PET-OMat-S (machine-learned potential) gives WTa2Al9 intermetallic in #69 a volume per atom of 16 Å3/atom. PET-OMat-S (machine-learned potential) gives La3Pb7 intermetallic in #65 a volume per atom of 31 Å3/atom. r2SCAN meta-GGA gives Hf3ZrSi4Se2S2 in #107 a volume per atom of 18 Å3/atom. MACE-MPA-0 (machine-learned potential) gives PtNi3Al4 intermetallic in #65 a volume per atom of 13 Å3/atom. PBE+D3(BJ) gives Sb2STe2 in R3m a volume per atom of 28 Å3/atom. DFT (PBE) gives ordered Mg0.5Zn0.5O in #156 a volume per atom of 12 Å3/atom. r2SCAN meta-GGA predicts that cubic diamond (C) has a volume per atom of 6 Å3/atom. When C (Fd-3m) is measured, the volume is 5.67 Å³/atom (303 K, diffraction). BLYP gives ordered PbSe0.5Te0.5 in #166 a volume per atom of 35 Å3/atom. DFT (PBE) gives the rubidium cadmium arsenide RbCd4As3 in #12 a volume per atom of 28 Å3/atom. In the lab, RbCd4As3 (R-3m) shows a volume of 26.70 Å³/atom (200 K, diffraction). SevenNet-l3i5+D3(BJ) (machine-learned potential) predicts that the gallium selenide GaSe in #187 has a volume per atom of 25 Å3/atom. As measured, GaSe (P-6m2) has a volume of 24.14 Å³/atom (diffraction). PBE+D3(BJ) gives Cu3Bi2 intermetallic in #164 a volume per atom of 20 Å3/atom. PBE+D3(BJ) predicts that Hf2Sn2S3Te4Se in Pm has a volume per atom of 27 Å3/atom. PBE+D3(BJ) gives Zn6P3Br2Cl in P31m a volume per atom of 23 Å3/atom. DFT (PBEsol) gives NaI in Fm-3m a volume per atom of 33 Å3/atom. Experiment gives NaI (Fm-3m) a volume of 33.90 Å³/atom (diffraction). DFT (PBE) gives AgCuGeSe3 in #8 a volume per atom of 24 Å3/atom. DFT (PBE) predicts that LuAlGa2O6 in Cm has a volume per atom of 12 Å3/atom.